When La2O3 (C2/m) is calculated with r2SCAN, for its lowest face, the specific surface energy is 0.17 J/m² and the ionisation potential (IP) of the facet is 4.80 eV.

When the Cs_Ba defect in BaO (F-43m, No. 216) is calculated with the study of a defect (r2SCAN, against HSE06's band edges, with one trapped carrier's self-interaction removed), the defect formation enthalpy at mid-gap EF under the growth conditions most favourable to the defect is 0.41 eV.

When a ZrCo2Si2(0 0 1) slab (Pbcm, No. 57) is calculated with r2SCAN, the work function φ is 4.31 eV.

When NaLa4InGe2Te3 (P3m1, No. 156) is calculated with r2SCAN, the V/N is 34.3 Å³/atom.

We ran r2SCAN on a Ga2Ti5O3(0001) slab (P3m1, No. 156) and found that its surface energy σ is 0.03 J/m².

When D03 Ta3W (Fm-3m, No. 225) is calculated with r2SCAN, the net magnetic moment μ is 0.00 Bohr magnetons per atom.

When a full-Heusler Ru2TiGe(1 1 0) slab is calculated with r2SCAN, the work function φ is 4.36 eV.

When NaLaTa2O7 (Cmc21, No. 36) is calculated with r2SCAN, the shear elastic modulus is 85 GPa and the Young's modulus is 212 GPa.

When VMn5RhIr5Pd (I4mm, No. 107) is calculated with r2SCAN, the V/N is 13.7 Å³/atom.

When ZrNiAs (Pnma, No. 62) is calculated with PBEsol, the K0 is 178 GPa.

We ran r2SCANh on CaCu8Cd15In7BS32 (P1, No. 1) and found that its V/N is 22.8 Å³/atom.

We ran r2SCAN+U on La3NiAlO7 (P63) and found that its shear elastic modulus is 56 GPa and its Young's modulus is 144 GPa.

We ran r2SCAN on a CoAl3(1 1 1) slab (C2/m, No. 12) (spin-unpolarized) and found that its surface energy σ is 1.67 J/m².

When a SnSe2(0 1 -1) slab (P-1, No. 2) is calculated with r2SCAN+rVV10, the surface energy σ is 0.17 J/m².

When K3PO4 (P213) is calculated with HSE06, the calculated direct gap Eg^dir is 5.98 eV.

We ran HSE06 on La2CoO4 (I4/mmm, No. 139) and found that its V/N is 14.5 Å³/atom. In the lab, La2CoO4 (Cmce) shows a volume of 13.50 Å³/atom (diffraction).